Computed values

Pb3HfO8 (P2/c, No. 13) by r²SCAN → G 56 GPa, modulus of elasticity in tension 149 GPa
(10-1)-oriented La2B4O9 surface (P-1, No. 2) by r²SCAN → surface energy γ 0.78 J m⁻²
(110)-oriented RaNbO3 surface (Pm-3m, No. 221) by r²SCAN → surface energy γ 1.44 J m⁻²
K2AgSb (Cmcm) by r2SCAN+rVV10 → G 11 GPa, modulus of elasticity in tension 27 GPa
NaBC7 (P2/m) by r²SCAN → magnetic moment 0.00 μB per atom
Gd2TiO5 (Pnma, No. 62) by HSE → calculated band gap Eg 5.21 eV
Hf2TaNbC4 (Imma, No. 74) by r²SCAN → density ρ 11.97 g/cm³, formation energy ΔEcp relative to the most competing phases 0 meV atom⁻¹, cohesion energy 8.10 eV atom⁻¹, density of states at the Fermi level 0.30 per eV per atom
K4TlVMo2O12 (P-1, No. 2) by r²SCAN → G 13 GPa, modulus of elasticity in tension 33 GPa
Ti3Mo2Si3C (P63/mcm), face: (0 0 1) by r²SCAN → area-averaged γ of the equilibrium crystal shape (ECS) 2.37 J m⁻², percentage of total facet area from the dominant form in the equilibrium morphology 40 %, Wulff shape flatness 1.04, crystal elongation from the Wulff construction 1, sphericity Ψ of the equilibrium particle shape 0.96, energy of formation of a 5 nm nanocrystal -0.511 eV atom⁻¹
Sc6Al2O (Fm-3m, No. 225) by r²SCAN → volume per atom 19.1 Å³ per atom
(10-1)-oriented AgCu2O4 surface (P21/c, No. 14) by r²SCAN → E_vac − EF 6.11 eV
erbium oxyselenide (Er2O2Se) (P-3m1, No. 164) by r²SCAN (remark: 4f moments left out) → magnetic moment 0.00 μB per atom
NaHf4N5 (Immm, No. 71) by HSE → calculated band gap Eg 0.00 eV
TiSn4Ge3O12 (I-42d, No. 122) by r²SCAN → r2SCAN-calculated ε_inf 4.15
Lu2SeS2 (Fddd) by r2SCAN+rVV10 → G 37 GPa, modulus of elasticity in tension 92 GPa
Sr2BiO4 (Pbam, No. 55) by r2SCAN+rVV10 → density ρ 6.65 g/cm³, formation energy ΔEcp relative to the most competing phases 33 meV atom⁻¹, cohesion energy 4.87 eV atom⁻¹, density of states at the Fermi level 0.29 per eV per atom
SnGe9 (I-4, No. 82) by HSE → calculated lowest direct bandgap 0.50 eV, calculated band gap with SOC 0.39 eV [experimental value: Ge0.9Sn0.1 (alloy, Fd-3m): smallest direct gap = 0.53 eV (film, 59 nm, 82 K, photovoltage spectroscopy)]
VW8In (I4/mmm) by GGA-PBEsol → density ρ 16.66 g/cm³, formation energy ΔEcp relative to the most competing phases 72 meV atom⁻¹, density of states at the Fermi level 0.62 per eV per atom
Zr5Ge4 (P4/m, No. 83) by r²SCAN → magnetic moment 0.00 μB per atom
KLiSiB3 (R-3m) by HSE → calculated band gap Eg 1.85 eV
NiPt3Al4 (R3) by r²SCAN → magnetic moment 0.00 μB per atom
Ni4Al3Si2 (R-3m, No. 166) by r²SCAN → magnetic moment 0.00 μB per atom
(100)-oriented GeNbVTe4 surface (P21, No. 4) by r2SCAN+rVV10 → surface energy γ 0.17 J m⁻²
SrHgS2 (Pnma, No. 62) by r²SCAN → volume per atom 26.2 Å³ per atom